Computed values

1. tetragonal Ge2Pd2Sr (#139): rSCAN (remark: doubtful: it includes the strain energy of another functional's geometry) formation enthalpy -0.72 eV per atom
2. monoclinic BrMnS2Sb (#12), spins alternating (001) planes: WC+U maximum site-projected spin moment 4.370 μB
3. zinc blende Si0.5Ge0.5 (#216): DFT-PBEsol atomic volume 21.5 Å³/atom
4. cubic NV: DFT-PBEsol atomic volume 8.5 Å³/atom [observed: volume = 8.79 Å³/atom (diffraction)]
5. GeBiSbS4 (I-4m2): DFT (LDA) formation enthalpy -0.24 eV per atom
6. PtSSe, ultrathin sheet: DFT-PBEsol formation enthalpy -0.37 eV per atom
7. monoclinic ordered Ta0.5Nb0.5N (#6): DFT-r2SCAN atomic volume 11.5 Å³/atom
8. YScAlN3 (Imm2), -3% biaxial strain in the (010) plane: B3LYP (remark: doubtful: the step to a band edge, which was taken from another method's bands, may not hold here) calculated VBM–CBM gap 1.96 eV
9. monoclinic As2In4NP (#8): PET-OMAD-S (machine-learned potential) (remark: without LO-TO splitting) highest Γ-point phonon frequency 451 1/cm
10. orthorhombic O6Si2Ti (#21), P2 order with 33% unlike pairs: rigid-ion Morse (force field) atomic volume 15.4 Å³/atom
11. tetragonal CuLaO6Ti2 (#123): r2SCAN+D3(BJ) (remark: doubtful) effective mass of electrons 0.66 mₑ
12. orthorhombic BaO6SnZr2 (#25): DFT-PBEsol ε(0) 73.0
13. tetragonal Co2Fe2Pd3 (#107): PET-OMat-S (machine-learned potential) C44 89.88 GPa
14. MgO, ultrathin sheet: PBE+SOC E_vac − E_CBM 1.95 eV
15. monoclinic ordered Zr0.5Ti0.5O2 (#14): DFT (LDA) (remark: doubtful: it includes the strain energy of another functional's geometry) formation enthalpy -3.59 eV per atom [observed: ZrTiO4 (alloy, Pbcn): formation enthalpy = -2024 kJ/mol (298.15 K, oxide-melt solution calorimetry)]
16. HfS2Se6Sn3, ultrathin sheet: DFT-PBE ionization potential 5.92 eV